First-principles data

* Cd2SnZnO4 [Pm], -1.2% biaxial strain in the (001) plane: r²SCAN+D3(BJ) unit-cell edge length a 5.742 Å, b 3.379 Å, cell length c 6.011 Å, mass per unit volume 6.743 g/cm³, average nearest-neighbor distance 2.043 Å, smallest first-neighbour distance of zinc 1.923 Å
* ordered ZnSn₀.₅Si₀.₅O₃ [#146], +2% equibiaxial strain in (0001): DFT-PBE unit-cell edge length a 5.237 Å, cell length c 13.84 Å, mass per unit volume 5.661 g/cm³, average nearest-neighbor distance 1.907 Å, smallest first-neighbour distance of silicon 1.803 Å, longest Si bond length in the first coordination shell 1.895 Å
* GeSi₂ [#119]: DFT-PBEsol unit-cell edge length a 3.903 Å, cell length c 16.53 Å, mass per unit volume 3.397 g/cm³, average nearest-neighbor distance 2.382 Å, smallest first-neighbour distance of silicon 2.366 Å, longest Si bond length in the first coordination shell 2.403 Å
* ordered NiSi₀.₂₅Ge₀.₇₅ [#6]: DFT-PBE unit-cell edge length a 5.355 Å, b 3.439 Å, cell length c 5.796 Å, mass per unit volume 7.478 g/cm³, average nearest-neighbor distance 2.337 Å, conventional unit cell angle β 90.01 degrees
* ZrTiO4 [Cmmm], -0.8% biaxial strain in the (100) plane: DFT-PBEsol unit-cell edge length a 6.667 Å, b 6.653 Å, cell length c 3.083 Å, mass per unit volume 4.933 g/cm³, average nearest-neighbor distance 1.982 Å, smallest first-neighbour distance of titanium 1.956 Å; vs observed: unstrained ZrTiO4 (orthorhombic, Pbcn): density 5.15 g/cm³ (theoretical density from unit cell)
* ordered ZrSnS₃.₅Se₀.₅ [#156]: r²SCAN+D3(BJ) unit-cell edge length a 3.679 Å, cell length c 23.86 Å, mass per unit volume 4.293 g/cm³, average nearest-neighbor distance 2.577 Å, smallest first-neighbour distance of selenium 2.683 Å, longest Se bond length in the first coordination shell 2.683 Å
* AuInSeTe [R3m]: DFT-PBE unit-cell edge length a 4.533 Å, cell length c 21.68 Å, mass per unit volume 6.693 g/cm³, average nearest-neighbor distance 2.718 Å, smallest first-neighbour distance of gold 2.650 Å, longest Au bond length in the first coordination shell 2.650 Å
* InGaNSb [P3m1], +1% biaxial strain in the (0001) plane: DFT-PBEsol unit-cell edge length a 3.914 Å, cell length c 6.546 Å, mass per unit volume 6.125 g/cm³, average nearest-neighbor distance 2.190 Å, smallest first-neighbour distance of gallium 1.934 Å, longest Ga bond length in the first coordination shell 1.934 Å
* ordered W₀.₄Mo₀.₆N [#187]: DFT-PBE unit-cell edge length a 2.872 Å, cell length c 14.40 Å, mass per unit volume 11.71 g/cm³, average nearest-neighbor distance 2.177 Å, smallest first-neighbour distance of nitrogen 2.160 Å, longest N bond length in the first coordination shell 2.241 Å
* ThCr2Si2-type Ni₂BaAs₂, under 6 GPa: DFT-PBE unit-cell edge length a 4.097 Å, cell length c 11.26 Å, mass per unit volume 7.110 g/cm³, average nearest-neighbor distance 2.543 Å, smallest first-neighbour distance of arsenic 2.342 Å, longest As bond length in the first coordination shell 2.342 Å; vs observed: Ni2BaAs2 (I4/mmm) at ambient pressure: a = 4.144, c = 11.633 Å (powder XRD)
* Zr₂HfGeSe₈ [#160], under 4 GPa: DFT-PBEsol unit-cell edge length a 4.888 Å, cell length c 35.43 Å, mass per unit volume 7.241 g/cm³, average nearest-neighbor distance 2.655 Å, mean distance between the germanium site and the 8 closest atoms 2.814 Å
* Ni₂PtGeSi₂ [#25]: DFT-PBEsol unit-cell edge length a 3.218 Å, b 3.332 Å, cell length c 14.47 Å, mass per unit volume 9.446 g/cm³, average nearest-neighbor distance 2.319 Å, smallest first-neighbour distance of silicon 2.244 Å
* NiPt₅Ge₂Si₂ [#8], -3% equibiaxial strain in (001): DFT (LDA) unit-cell edge length a 11.57 Å, b 3.228 Å, cell length c 7.585 Å, mass per unit volume 14.49 g/cm³, average nearest-neighbor distance 2.407 Å, smallest first-neighbour distance of nickel 2.325 Å
* TaBiBa₂O₆ [#123]: DFT-PBE unit-cell edge length a 4.323 Å, cell length c 8.718 Å, mass per unit volume 7.752 g/cm³, average nearest-neighbor distance 2.272 Å
* ordered Mg₀.₂₅Zn₀.₇₅Se₀.₅Te₀.₅ [#156]: DFT-PBEsol unit-cell edge length a 4.180 Å, cell length c 27.65 Å, mass per unit volume 5.030 g/cm³, average nearest-neighbor distance 2.527 Å, smallest first-neighbour distance of tellurium 2.592 Å, longest Te bond length in the first coordination shell 2.788 Å
* GaIn₂Sb₃ [#9], -0.5% equibiaxial strain in (010): DFT-r2SCAN unit-cell edge length a 13.50 Å, b 7.857 Å, cell length c 8.654 Å, mass per unit volume 5.619 g/cm³, average nearest-neighbor distance 2.709 Å, smallest first-neighbour distance of antimony 2.646 Å
* rock-salt ZrN [Fm-3m]: DFT-PBE unit-cell edge length a 4.596 Å, mass per unit volume 7.199 g/cm³, average nearest-neighbor distance 2.298 Å; vs observed: a = 4.567 Å (NaCl type), density 7.32 g/cm³ (cubic, 293 K)
* TiSi₄C₅ [#160]: DFT-PBE unit-cell edge length a 3.130 Å, cell length c 38.95 Å, mass per unit volume 3.320 g/cm³, average nearest-neighbor distance 1.911 Å
* Zn₂HfSr [#123], +1% strain applied along the [001] axis: DFT-PBE unit-cell edge length a 3.465 Å, cell length c 7.526 Å, mass per unit volume 7.292 g/cm³, average nearest-neighbor distance 2.987 Å, smallest first-neighbour distance of zinc 2.868 Å, longest Zn bond length in the first coordination shell 2.982 Å
* Al₂InP₂As [#156]: DFT-PBEsol unit-cell edge length a 4.015 Å, cell length c 9.820 Å, mass per unit volume 3.703 g/cm³, average nearest-neighbor distance 2.402 Å
* WSTe [R3m], at 4 GPa: PBE+D3(BJ) unit-cell edge length a 3.288 Å, cell length c 18.67 Å, mass per unit volume 9.793 g/cm³, average nearest-neighbor distance 2.508 Å, smallest first-neighbour distance of tellurium 2.704 Å, longest Te bond length in the first coordination shell 2.704 Å
* Pt₃TeSSe₄, 2D sheet, -0.8% uniaxial strain along the shortest lattice vector: DFT-PBEsol unit-cell edge length a 3.680 Å, b 19.31 Å, average nearest-neighbor distance 2.476 Å, geometric thickness (center to center of the outermost atoms) 2.949 Å, smallest first-neighbour distance of platinum 2.394 Å, longest Pt bond length in the first coordination shell 2.638 Å
* SrEuSiS₄ [#11]: PBE+U unit-cell edge length a 6.621 Å, b 6.679 Å, cell length c 8.268 Å, conventional unit cell angle β 108.0 degrees
* ordered Ga₀.₅Al₁.₅O₃ [#148]: DFT-PBE unit-cell edge length a 4.926 Å, cell length c 13.69 Å, mass per unit volume 4.271 g/cm³, average nearest-neighbor distance 1.879 Å